Computed values

Q: What does PET-OMAD-S (machine-learned potential) give for WC-type molybdenum phosphide?
A: The average volume per atom is 14.1 Å^3/atom.
As measured, MoP (P-6m2) has a volume of 14.35 Å³/atom (diffraction).

Task: estimate the PBE result for a neutral O vacancy (site 3 of 3) in HfZr3O8 in Immm (24-atom cell).
Answer: mean radial displacement of the defect's first coordination shell (positive outward) 0.006 Å and largest displacement of a host atom 0.048 Å

Q: What does r2SCAN give for a (010)-oriented surface of TiTaSi2 in P-6m2 (thickness t = 7.3 Å) (remark: doubtful: it includes the strain energy of another functional's geometry)?
A: The surface energy is 1.96 J m-2.

Q: What does PBEsol give for a (11-20)-oriented surface of TaNbCN in R3m (thickness t = 6.3 Å)?
A: The average nearest-neighbor distance is 2.087 Å, the slab thickness d between the centres of the outermost atoms is 4.757 Å and the shortest nearest-neighbor distance is 2.025 Å.